DFT results

DFT (PBE) gives cubic rubidium hexaiodostannate (+1.2% biaxial strain in the (001) plane) a volume of 47.0 Å³ per atom. In the lab, unstrained Rb2SnI6 (Fm-3m) shows a volume of 43.36 Å³/atom (diffraction). DFT (PBEsol) gives the tantalum vanadium nitride TaV4N5 in P-6m2 a volume of 8.9 Å³ per atom. SevenNet-0 (machine-learned potential) predicts that the chromium aluminum boride CrAlB3 in Cm has a volume of 9.0 Å³ per atom. DFT (PBEsol) gives the molybdenum cobalt nickel silicide Mo2Co2NiSi4 in P3m1 a volume of 13.4 Å³ per atom. DFT (PBEsol) gives ordered Sn0.25Si0.25Ge0.5 in I-42d (-1.5% biaxial strain in the (001) plane) a volume of 24.1 Å³ per atom. r2SCAN meta-GGA predicts that the sodium lithium tin arsenide NaLiSn4As4 in P2/m (-0.8% biaxial strain in the (001) plane) has a volume of 24.7 Å³ per atom. GFN1-xTB (tight binding) predicts that Bi3SbTe6 in Pm (+3% biaxial strain in the (001) plane) has a volume of 30.8 Å³ per atom. MACE-MPA-0 (machine-learned potential) predicts that rock-salt titanium carbide in Fm-3m has a volume of 10.2 Å³ per atom. As measured, it has a volume of 10.13 Å³/atom (diffraction). r2SCAN+rVV10 predicts that In3PAs2 in I-4m2 has a volume of 27.3 Å³ per atom. DFT (PBEsol) gives tantalum phosphide (TaP) in P6_3mc a volume of 18.6 Å³ per atom. MACE-MPA-0 (machine-learned potential) gives ordered Sn0.1Ge0.9 in R3m a volume of 24.5 Å³ per atom. PBE+D3 predicts that SiO2 in C2 has a volume of 17.0 Å³ per atom. In the lab, SiO2 (P3221) shows a volume of 12.56 Å³/atom (diffraction). EAM (force field) gives the Ti-Cu-Al compound TiCu2Al in P4/mmm a volume of 14.6 Å³ per atom. Experimentally, TiCu2Al (Fm-3m) has a volume of 13.66 Å³/atom (diffraction). r2SCAN meta-GGA predicts that the molybdenum titanium silicide MoTi3Si4 in Pmmm has a volume of 14.4 Å³ per atom. PET-OMat-S (machine-learned potential) gives ordered SnS0.75Se0.25 in R-3m (at 1.5 GPa) a volume of 25.0 Å³ per atom. DFT-LDA gives PbSi4C5 in R3m a volume of 11.6 Å³ per atom. rigid-ion Morse (force field) gives the strontium zirconium titanium oxide Sr4ZrTi3O12 in Pmmm a volume of 12.7 Å³ per atom. DFT-LDA gives antifluorite potassium telluride (-1% biaxial strain in the (110) plane) a volume of 40.9 Å³ per atom. As measured, unstrained K2Te (Fm-3m) has a volume of 45.15 Å³/atom (diffraction). rigid-ion Morse (force field) predicts that the barium aluminum tin oxide BaAl2SnO6 in P4/mmm has a volume of 10.7 Å³ per atom. DFT (PBEsol) predicts that the Fe-Co-Pt-Ni compound Fe2Co3PtNi6 in Pm has a volume of 11.0 Å³ per atom. DFT-LDA gives Zn2NCl in P3m1 (+2% biaxial strain in the (0001) plane) a volume of 16.1 Å³ per atom. r2SCAN meta-GGA gives Nb2TaCN2 in Imm2 (+3% biaxial strain in the (001) plane) a volume of 11.3 Å³ per atom. r2SCAN meta-GGA predicts that InBP2 in P3m1 (+3% uniaxial strain along [0001]) has a volume of 18.5 Å³ per atom. SevenNet-l3i5 (machine-learned potential) predicts that the hafnium niobium vanadium oxide HfNb2VO8 in Cmmm (-0.8% uniaxial strain along [001]) has a volume of 12.2 Å³ per atom. DFT (PBE) gives CaSrTi2O6 in Amm2 a volume of 11.9 Å³ per atom. DFT (PBE) predicts that the gallium aluminum antimonide Ga6AlSb7 in R3m (+2.4% uniaxial strain along [0001]) has a volume of 30.5 Å³ per atom. DFT (PBEsol) predicts that the zirconium tin oxide ZrSnO4 in Cmmm (-2% biaxial strain in the (010) plane) has a volume of 12.1 Å³ per atom. DFT (PBE) gives In3Ga2P5 in I-4m2 (+1.2% uniaxial strain along [100]) a volume of 24.3 Å³ per atom. SevenNet-l3i5 (machine-learned potential) predicts that the Sr-Pd-Ga compound SrPdGa3 in Cmcm (remark: doubtful: it relaxed to a cell whose proportions differ from the given one's by over 8%) has a volume of 21.0 Å³ per atom. DFT (PBE) gives CSn2N4 in Pm a volume of 13.1 Å³ per atom. PBEsol+U predicts that KLaTi2O6 in I-42m (-1% uniaxial strain along [001]) has a volume of 11.9 Å³ per atom. PBE+D3(BJ) gives trigonal selenium a volume of 24.2 Å³ per atom. In experiments on it, the volume is 26.10 Å³/atom (diffraction).